DFT results

PBEsol gives VNbO₄ (space group #65) a density of electronic states g(E) within roughly 0.2 eV on either side of the Fermi level of 0.567 states/eV per atom, a spin polarization ratio near the Fermi energy of 82.42 % and a largest local spin magnetic moment μ_spin of 1.486 μB.
MACE-MPA-0 (machine-learned potential) gives Ca₂MgPbGe₂ (space group #115) (P4̄m2 atomic arrangement with 33% mixed pairs) a cell volume per atom of 28.1 Å³/atom.
PBEsol gives LaYS₃ (lanthanum yttrium sulfide) (space group #156) (remark: doubtful) a total (electronic + ionic) dielectric constant of 18.7.
HSE06@PBE predicts that CdZnCl₄ (space group #12) ((100) plane strained biaxially by +2.4%, remaining dimensions unchanged) has a computed minimum direct band gap of 4.920 eV.
PET-MAD-S 1.6 (machine-learned potential) predicts that AgGaO₂ (silver gallium oxide) (space group #166) (at the lattice parameters of AgInO₂) has an elastic modulus C44 of 25.04 GPa and a Voigt-Reuss-Hill Poisson ratio ν_VRH of 0.378.
SCAN gives fluorite-type cobalt disilicide a cell volume per atom of 12.5 Å³/atom. Experimentally, it has a volume of 12.87 Å³/atom (diffraction).
PBEsol gives SbB₄As₅ (space group #160) an E_f of 0.06 eV atom⁻¹.
WC gives K₂AgBi (space group #63) (+1.5% [100] uniaxial strain, lateral dimensions fixed) a computed Eg of 0.68 eV.